Simulation summary

With Boltzmann equation in PET-MAD, on a structure that the potential relaxed and DFT didn't, we obtain for BaSi2 in Pbcm (temperature: 300) an orientationally averaged κ_ph at T = 300 K from the BTE with MLIP force constants of 1.07 W/mK, a BTE-calculated κ_latt in the direction of easiest heat flow at 300 K (ML interatomic potential) of 1.31 W/mK, a lowest directional lattice thermal conductivity at 300 K from the Boltzmann transport equation with a machine-learning interatomic potential of 0.82 W/mK, a MLIP-based Boltzmann-transport lattice thermal conductivity anisotropy (highest/lowest direction) at 300 K of 1.59, a Tr(κ_L)/3 of the isotope-pure crystal at 300 K from the phonon Boltzmann equation with an ML interatomic potential of 1.07 W/mK and a mean relative phonon linewidth at 300 K (BTE, machine-learning potential) of 3.97 %. Experiment gives BaSi2 (Pnma) a thermal conductivity of 1.38 W/(m K) (polycrystal, 295 K).
With Boltzmann equation in PET-OMat, on a structure that the potential relaxed and DFT didn't, we obtain for Ga2CuCo3Ti2 in P4_2/mcm (temperature: 300) (remark: without scattering by electrons or spins; metallic, and in good metals electrons carry most of the heat; the lattice part leaves out scattering by electrons, so may be too high) an orientationally averaged κ_ph at T = 300 K from the BTE with MLIP force constants of 10.18 W/mK, a BTE-calculated κ_latt in the direction of easiest heat flow at 300 K (ML interatomic potential) of 11.25 W/mK, a lowest directional lattice thermal conductivity at 300 K from the Boltzmann transport equation with a machine-learning interatomic potential of 9.64 W/mK, a MLIP-based Boltzmann-transport lattice thermal conductivity anisotropy (highest/lowest direction) at 300 K of 1.17, a Tr(κ_L)/3 of the isotope-pure crystal at 300 K from the phonon Boltzmann equation with an ML interatomic potential of 10.32 W/mK and a lattice contribution to the a-axis thermal conductivity at 300 K (MLFF + BTE) of 9.64 W/mK.